Formula, Symmetry, Case, Method, Remark, Result, measured
MgO₆Zn₅, P3m1, (0001) in-plane biaxial strain of -1%, rigid-ion Morse (force field), -, volume 11.6 Å³ per atom, -
O₅SiZn₃, P4/nmm, -, DFT (PBE), -, volume 11.0 Å³ per atom, -
O₃SnSr, R3̄, -, DFT (PBEsol), -, volume 14.6 Å³ per atom, O3SnSr (Pnma): volume = 13.07 Å³/atom (diffraction)
RuPt2NiGe4, Pm, -, PET-OMat-S (machine-learned potential), -, formation energy -0.36 eV per atom, -
anatase O₂Ti, -, -, rSCAN, -, volume 11.4 Å³ per atom, "volume = 11.37 Å³/atom (298 K, diffraction)"
HInO2, Pmn21, -, DFT (PBEsol), -, hole mass (harmonic mean over directions) 0.981 m_e, -
As₄Ga₅P, Cm, -, HSE06@PBE, -, theoretical smallest direct gap 1.491 eV, "GaP0.2As0.8 (alloy, F-43m): band gap = 1.65 eV (300 K, direct, electroreflectance)"
Se₄SnZr, P2/m, "(100)-plane biaxial strain: +3%, cell clamped out of plane", PBE+D3(BJ), "doubtful: the k-mesh, or the interpolation on it, may be too coarse", density of states within about 0.2 eV of the Fermi level 0.240 states/eV per atom, -
CaO₆SrTi₂, P4mm, (001) in-plane biaxial strain of +1.2%, DFT (PBEsol), -, "energy relative to the unstrained cell 3.242 meV/atom; mean in-plane stress, positive in tension 3.852 GPa", -
thortveitite-type Mn₂O₇P₂, C2/m, (100) in-plane biaxial strain of -1%, DFT-LDA, -, net magnetic moment 0.91 μB per atom, -
ZnMnSb2, P4/nmm, -, DFT (PBEsol), not the ground state; doubtful, density of states within about 0.2 eV of the Fermi level 0.739 states/eV per atom, -
Fe₃Mn₂Ni₅, P2/m, (001) in-plane biaxial strain of +1.5%, DFT (PBE), -, longest distance from Ni to its first shell of neighbours 2.644 Å; strain normal to the (001) plane -1.253 %, -
Mo₃ReS₈, Imm2, "under uniaxial strain of +2.4% in the [100] direction, other dimensions fixed", DFT-LDA, doubtful, density of states within about 0.4 eV of the Fermi level 0.257 states/eV per atom, -
K3Ag3P2, Pmmm, -, DFT (PBEsol), -, density 2.841 g/cm³; mean distance to the nearest neighbour 2.751 Å; lattice constant a 4.328 Å; lattice constant b 5.466 Å; lattice constant c 12.42 Å; mean distance from the K site to its first shell of neighbours 3.419 Å, -
In₄S₂SeTe, P3m1, (0001) in-plane biaxial strain of +1.5%, PBE+D3(BJ), -, strain normal to the (0001) plane -1.167 %, -
AgCl₆Cs₂Sc, P4/mmm, -, DFT (PBEsol), without LO-TO splitting, highest zone-center phonon frequency 351 cm⁻¹, -
Ba2HfPbO6, I4/m, -, DFT (PBEsol), -, bulk modulus 143 GPa, -
Mo4SSe7, Pm, -3% biaxial strain in the (001) plane, DFT-LDA, -, hole mass (harmonic mean over directions) 1.203 m_e, -
Ti6AlSiC4, P-6m2, -, DFT (PBE), -, density of states within about 0.4 eV of the Fermi level 0.311 states/eV per atom, -
Ni₃PdSi₄, Pm, (100) in-plane biaxial strain of +0.75%, DFT (PBE), -, "density of states within about 0.2 eV of the Fermi level 0.290 states/eV per atom; energy relative to the unstrained cell 1.199 meV/atom; mean in-plane stress, positive in tension 2.008 GPa", -
SrAl2TiO6, R32, -, DFT (PBE), -, lowest optical phonon at the zone centre (negative if imaginary) -317.4 cm⁻¹, -
In₆Te₇, P2₁/m, -, PET-OMAD-S (machine-learned potential), -, bulk modulus 32 GPa, -
Ga₂STe, Fmmm, at 1.5 GPa, r2SCAN meta-GGA, -, lattice constant a 6.400 Å; lattice constant b 10.88 Å; lattice constant c 11.18 Å; density 5.105 g/cm³; mean distance to the nearest neighbour 2.604 Å; shortest distance from S to its first shell of neighbours 2.295 Å, -
MgHgTe10, C2/m, at 1 GPa, DFT (PBEsol), -, longest distance from Mg to its first shell of neighbours 2.968 Å; change in volume -3.327 %, -